At the HSEsol level, Ga2GeTe [I-42d] shows an atomic volume of 26 Å3/atom.

At the r²SCAN level, CaNi3ZnAl [P2/m, No. 10] shows an atomic volume of 15 Å3/atom.

According to r²SCAN+rVV10, Bi7NbSb24S48 [Cm, No. 8] has an atomic volume of 25 Å3/atom.

According to optB86b-vdW, HfTaSe [P4/nmm, No. 129] has an atomic volume of 20 Å3/atom.

At the r²SCAN level, GdScO3 [Pnma] shows an atomic volume of 13 Å3/atom. Experiment gives it a volume of 12.47 Å³/atom (diffraction).

At the r²SCAN level, NaZrNi [Cmcm, No. 63] shows an atomic volume of 23 Å3/atom.

At the r²SCAN level, SnSb2Te3 [P3m1, No. 156] shows an atomic volume of 33 Å3/atom.

At the r²SCAN+rVV10 level, VTeS [C2/m, No. 12] shows an atomic volume of 22 Å3/atom.

At the r²SCAN level, Co11ZnGa24 [I4/mmm] shows an atomic volume of 15 Å3/atom.

According to r²SCAN, Ir2ZrSi [Cmcm, No. 63] has an atomic volume of 16 Å3/atom.

According to r²SCAN, Zr3NbC2N2 [R-3m, No. 166] has an atomic volume of 12 Å3/atom.

According to r²SCAN, Sm4Cu5P7 [I-42m, No. 121] has an atomic volume of 18 Å3/atom.

According to r²SCAN, Sc3P2Te [P63/mmc, No. 194] has an atomic volume of 21 Å3/atom.

At the vdW-DF-cx level, sudovikovite (PtSe2) shows an atomic volume of 20 Å3/atom. When PtSe2 (P-3m1) is measured, the volume is 20.18 Å³/atom (diffraction).

According to r²SCAN+rVV10, Ga11RuSe30 [P1, No. 1] has an atomic volume of 25 Å3/atom.

According to r²SCAN, Pd6PbBi [P4/mmm, No. 123] has an atomic volume of 17 Å3/atom.

According to HSE06+D3, MgIn2Se4 [R-3m, No. 166] has an atomic volume of 26 Å3/atom.

According to r²SCAN+rVV10, In(IO3)2(OH)·H2O [P-1] has an atomic volume of 12 Å3/atom. As measured, it has a volume of 13.04 Å³/atom (293 K, diffraction).

At the r²SCAN+rVV10 level, YMg3Ni [P21/m, No. 11] shows an atomic volume of 21 Å3/atom.

According to r²SCAN+rVV10, Ga2TeS2 [Cc, No. 9] has an atomic volume of 24 Å3/atom.

At the r²SCAN level, ZrNi2Rh [Cmcm] shows an atomic volume of 14 Å3/atom.

At the r²SCAN level, Hf2AuSb3 [P-4m2, No. 115] shows an atomic volume of 23 Å3/atom.

According to r²SCAN, Ag24CoP24S23 [P1, No. 1] has an atomic volume of 21 Å3/atom.

At the r²SCAN+rVV10 level, CuScSeS [C2/m, No. 12] shows an atomic volume of 19 Å3/atom.